DFT results

CdSnO3 (R32) by DFT (PBEsol) (remark: without LO-TO splitting) → ω_max(Γ) 612 cm^-1
Sr2As2O2Se3 (C2/m) by DFT (PBEsol) → reciprocal of the direction-averaged inverse hole effective mass 0.288 m_e
Ag2CdSnS2Se2 (P1) by r2SCAN meta-GGA → formation energy from the elements -0.35 eV per atom
NiCuZn2Se4 (I-42m) by PET-OMat-S (machine-learned potential) → Hill shear modulus 16.21 GPa, Young's modulus E in the Hill approximation 44.61 GPa, C11 74.40 GPa, C12 52.59 GPa, C13 53.29 GPa, C33 71.93 GPa
Ru3CuZn4 (Cmcm) by PET-OMat-S (machine-learned potential) → volume 13.7 A^3/atom
Sc2V3Rh (R-3m) by DFT (PBEsol) → formation energy from the elements -0.19 eV per atom
Mo3Cd (Pm-3n) by r²SCAN+rVV10 → electronic DOS in a window of about ±0.2 eV centered on the Fermi energy 0.560 states/eV per atom
B2 TiRu (Pm-3m) by SCAN → electronic DOS in a window of about ±0.2 eV centered on the Fermi energy 0.207 states/eV per atom, average v_F 7.586 10⁵ m/s
V2Au3 (I4/mmm) by r2SCAN meta-GGA → electronic DOS in a window of about ±0.2 eV centered on the Fermi energy 0.924 states/eV per atom
In2AlGaP2As2 (Cmm2) by WC (remark: doubtful: it includes the strain energy of another functional's geometry) → ΔE relative to the P2 configuration 0.062 meV atom⁻¹
SnGeSTe (Pm), +3% uniaxial strain along [010] by rev-vdW-DF2 → volume 26.6 A^3/atom
Ga8N4As3Sb (P3m1) by DFT (PBEsol) → R at 589 nm 27.13 %, refractive index n (λ = 589 nm) 3.046, imaginary part of the refractive index at 589 nm 0.593, refractive index n (λ = 193 nm) 1.530, imaginary part of the refractive index at 193 nm 2.437
BaS (P63/mmc), +2.25% shear strain between [0001] and [11-20] by SCAN0 → calculated bandgap energy 3.71 eV [experiment: unstrained BaS (rock salt, Fm-3m): band gap 3.8 eV]
Ge2H2Cl4 (P21/c) by PBEsol+D3(BJ) (remark: doubtful) → reciprocal of the direction-averaged inverse hole effective mass 2.563 m_e
CoCu (Pm-3m) by HSE06 hybrid DFT → magnetic moment 1.06 μB per atom
Ba4TiRu3O12 (R-3m), at 5 GPa by MS1 → maximum local spin moment 1.107 μ_B
Pb2BiTaO6 (C2/m) by SCAN → volume 14.9 A^3/atom
CsNa2As (Fm-3m) by r2SCAN meta-GGA → softest optical mode frequency at q = 0 (negative if unstable) 68.42 cm^-1
Sc5Sb (Cmmm), at 2 GPa by DFT-LDA → calculated bandgap energy 0.00 eV
TiMnFePt (Pmmm), -2.4% uniaxial strain along [001] by MVS (remark: doubtful) → calculated bandgap energy 0.00 eV
Ta3Ru3Ga2 (R3m) by r²SCAN+SOC → volume 15.2 A^3/atom
YNiCu (Pmma), +2% biaxial strain in the (100) plane by HSE06 hybrid DFT → calculated bandgap energy 0.00 eV
Mn4Fe2GeSi (P-4m2), -2.4% biaxial strain in the (001) plane by TM (remark: doubtful) → electronic DOS in a window of about ±0.2 eV centered on the Fermi energy 0.358 states/eV per atom, DOS spin polarization near E_F 73.90 %, maximum local spin moment 2.329 μ_B
Mn6Ga2Al (C2/m) by MACE-MPA-0 (machine-learned potential) → formation energy from the elements -0.08 eV per atom
Sr2Mg2ZnHg3Si4 (P1) by PET-OMAD-S (machine-learned potential) (remark: doubtful) → B_0 55 GPa
YScAl4N6 (Pm), -1.2% uniaxial strain along [001] by DFT-LDA → calculated minimum vertical band gap 1.122 eV
Kr (Im-3m), at 2 GPa by SCAN0 → calculated bandgap energy 9.93 eV [experiment: Kr (solid, Fm-3m) at ambient pressure: band gap 11.7 eV]
AlAsSiS (P3m1), +1% biaxial strain in the (0001) plane, other dimensions held by r²SCAN+D3(BJ) → onset of the high-absorption region (α ≥ 10/μm) 2.821 eV, R at 589 nm 26.87 %, refractive index n (λ = 589 nm) 3.153, imaginary part of the refractive index at 589 nm 0.003, refractive index n (λ = 193 nm) 2.559, imaginary part of the refractive index at 193 nm 2.121
AgAlTe2 (I-42d), +1.5% biaxial strain in the (100) plane by HSE06 hybrid DFT → unit-cell parameter c 12.28 Å, theoretical density 5.200 g cm⁻³, mean nearest-neighbor separation 2.684 Å, shortest Al–neighbor distance in the first coordination shell 2.638 Å, distance from Al to its farthest first-shell neighbor 2.642 Å, strain perpendicular to the (100) plane -1.815 % [experiment: unstrained AgAlTe2 (I-42d): c = 11.85 Å]
Ga2BN3 (Imm2), at 10 GPa by revTPSS → calculated bandgap energy 2.72 eV
MnZn3Te2Se2 (Cmm2) by DFT (PBEsol) (remark: not the ground state) → theoretical density 5.566 g cm⁻³, mean nearest-neighbor separation 2.526 Å, a-axis lattice constant 8.161 Å, unit cell dimension b 8.411 Å, unit-cell parameter c 5.775 Å, mean bond length between the Zn site and its 6 nearest neighbours 2.682 Å
C10H12N2 (P21/c), at 0.5 GPa by rVV10 → reciprocal of the direction-averaged inverse hole effective mass 1.996 m_e